| crystal | space group | system | theory | remark | result | lab value |
|---|---|---|---|---|---|---|
| L10 CoPt | P4/mmm | - | DFT-LDA | - | electronic density of states near the Fermi level (within about 0.2 eV) 1.216 states/eV per atom; mean magnitude of the group velocity on the Fermi surface 3.704 10⁵ m/s; spin polarisation near the Fermi level -61.65 %; largest local spin magnetic moment μ_spin 1.831 μ_B | ordered moment 1.7 μB (for Co, on a powder) |
| Si₄C₃Ge | Pm, monoclinic | +2% biaxial strain in the (001) plane | RPBE | - | electronic density of states near the Fermi level (within about 0.2 eV) 0.117 states/eV per atom | - |
| TaCuAl intermetallic | Cmmm, orthorhombic | - | WC | - | electronic density of states near the Fermi level (within about 0.2 eV) 0.422 states/eV per atom | - |
| AuIn3 | I4/mmm | - | DFT-LDA | - | electronic density of states near the Fermi level (within about 0.2 eV) 0.454 states/eV per atom; mean magnitude of the group velocity on the Fermi surface 12.62 10⁵ m/s | - |
| ReSSe | P63mc | at 2 GPa | PBE+D3(BJ) | - | electronic density of states near the Fermi level (within about 0.2 eV) 0.706 states/eV per atom | - |
| LaOs₃Pb₂ intermetallic | P6/mmm, hexagonal | - | r2SCAN meta-GGA | - | electronic density of states near the Fermi level (within about 0.2 eV) 0.891 states/eV per atom; spin polarisation near the Fermi level -29.56 %; largest local spin magnetic moment μ_spin 0.841 μ_B | - |
| RuNbO4 | I-4m2 | - | AM05 | - | electronic density of states near the Fermi level (within about 0.2 eV) 0.660 states/eV per atom; spin polarisation near the Fermi level -42.00 %; largest local spin magnetic moment μ_spin 0.462 μ_B | - |
| indium aluminum telluride InAlTe₃ | P6₃/mmc, hexagonal | - | DFT (PBEsol) | doubtful | electronic density of states near the Fermi level (within about 0.2 eV) 0.169 states/eV per atom | - |
| GaAg intermetallic | Pm3̄m, cubic | - | WC | - | electronic density of states near the Fermi level (within about 0.2 eV) 0.358 states/eV per atom; mean magnitude of the group velocity on the Fermi surface 11.57 10⁵ m/s | - |
| Ti₂AlN MAX phase | - | +1% biaxial strain in the (10-10) plane | DFT (PBEsol) | - | electronic density of states near the Fermi level (within about 0.2 eV) 0.471 states/eV per atom; E_strain 2.934 meV per atom; mean in-plane stress σ∥ (positive = tensile) 3.537 GPa | - |
| Sn5Ge3 | P-43m | - | DFT-LDA | - | electronic density of states near the Fermi level (within about 0.2 eV) 0.057 states/eV per atom | - |
| AuPb₄ intermetallic | Ccce, orthorhombic | on the lattice of AuSn4 | WC | - | electronic density of states near the Fermi level (within about 0.2 eV) 0.457 states/eV per atom | - |
| niobium selenide NbSe₂ | R3m, rhombohedral | at 8 GPa | GFN1-xTB (tight binding) | - | electronic density of states near the Fermi level (within about 0.2 eV) 1.323 states/eV per atom; mean magnitude of the group velocity on the Fermi surface 1.603 10⁵ m/s | - |
| La2HgPbSi2 | Imm2 | +1.5% uniaxial strain along [100], other dimensions held | DFT (PBE) | - | electronic density of states near the Fermi level (within about 0.2 eV) 0.373 states/eV per atom | - |
| Be3InPSb2 | P-6m2 | - | revPBE | - | electronic density of states near the Fermi level (within about 0.2 eV) 0.247 states/eV per atom | - |
| AgGaOTe | R3m, rhombohedral | at 2 GPa | r2SCAN meta-GGA | - | electronic density of states near the Fermi level (within about 0.2 eV) 0.311 states/eV per atom | - |
| In2CO | P3m1 | - | DFT (PBE) | - | electronic density of states near the Fermi level (within about 0.2 eV) 0.199 states/eV per atom; mean magnitude of the group velocity on the Fermi surface 4.035 10⁵ m/s | - |
| PdCu₅Sn₂ intermetallic | Pm, monoclinic | +1% uniaxial strain along [100] | r2SCAN meta-GGA | - | electronic density of states near the Fermi level (within about 0.2 eV) 0.287 states/eV per atom; E_strain 0.509 meV per atom; σ (uniaxial, tension positive) 0.993 GPa | - |
| AlB₃N₂As₂ | P3m1, trigonal | - | GFN1-xTB (tight binding) | - | electronic density of states near the Fermi level (within about 0.2 eV) 0.208 states/eV per atom | - |
| Co4HfZrSi4 | C2/m | -2.4% biaxial strain in the (001) plane | r2SCAN meta-GGA | - | electronic density of states near the Fermi level (within about 0.2 eV) 0.485 states/eV per atom | - |
| manganese tin germanide Mn₆SnGe | P4/mmm, tetragonal | - | DFT-LDA | not the ground state | electronic density of states near the Fermi level (within about 0.2 eV) 1.276 states/eV per atom; spin polarisation near the Fermi level 28.21 %; largest local spin magnetic moment μ_spin 1.881 μ_B | - |
| PtCoNi₂Ge₂Si₂ | Pm, monoclinic | -1.5% biaxial strain in the (010) plane, other dimensions held | DFT (PBEsol) | - | electronic density of states near the Fermi level (within about 0.2 eV) 0.287 states/eV per atom; E_strain 8.049 meV per atom; mean in-plane stress σ∥ (positive = tensile) -6.321 GPa | - |
| hafnium zirconium carbide HfZrC₂ | R3̄m, rhombohedral | +4.5% shear strain between [1-100] and [0001] | r2SCAN meta-GGA | - | electronic density of states near the Fermi level (within about 0.2 eV) 0.126 states/eV per atom | - |
| Sr2CuO3 | Immm | - | DFT (PBEsol) | - | electronic density of states near the Fermi level (within about 0.2 eV) 0.117 states/eV per atom | - |
| InBSb2 | R3m | - | DFT-LDA | - | electronic density of states near the Fermi level (within about 0.2 eV) 0.201 states/eV per atom; mean magnitude of the group velocity on the Fermi surface 4.583 10⁵ m/s | - |
| iridium platinum oxide IrPtO₄ | Cmmm, orthorhombic | - | DFT (PBE) | - | electronic density of states near the Fermi level (within about 0.2 eV) 0.704 states/eV per atom | - |
| Ag₄CuInSn₂ intermetallic | Pm, monoclinic | -2% biaxial strain in the (010) plane | TPSS | - | electronic density of states near the Fermi level (within about 0.2 eV) 0.307 states/eV per atom | - |
| GaSb₃Se₃Te₃ | Cm, monoclinic | - | optB88-vdW | doubtful | electronic density of states near the Fermi level (within about 0.2 eV) 0.104 states/eV per atom | - |
| YNi₂B₂C | I4/mmm, tetragonal | +1% biaxial strain in the (001) plane | DFT (PBE) | - | electronic density of states near the Fermi level (within about 0.2 eV) 0.470 states/eV per atom; E_strain 1.619 meV per atom; mean in-plane stress σ∥ (positive = tensile) 2.532 GPa | - |
| LaPd2As2 | I4/mmm | - | DFT (PBEsol) | - | electronic density of states near the Fermi level (within about 0.2 eV) 0.340 states/eV per atom | - |
| simple cubic As | - | - | DFT (PBEsol) | - | electronic density of states near the Fermi level (within about 0.2 eV) 0.405 states/eV per atom | - |
| Cd₂Zn₂S₃Te | Pmmm, orthorhombic | - | LAK | - | electronic density of states near the Fermi level (within about 0.2 eV) 0.103 states/eV per atom | - |